First-principles data

| Formula | Symmetry | Theory | Volume [A^3/atom] | expt. |
|---|---|---|---|---|
| monoclinic HgSeTe7Zn7 | Pm | DFT-PBE | 29.6 | - |
| WC-type tantalum nitride | - | r2SCAN+rVV10 | 10.8 | volume 10.78 Å³/atom (diffraction) |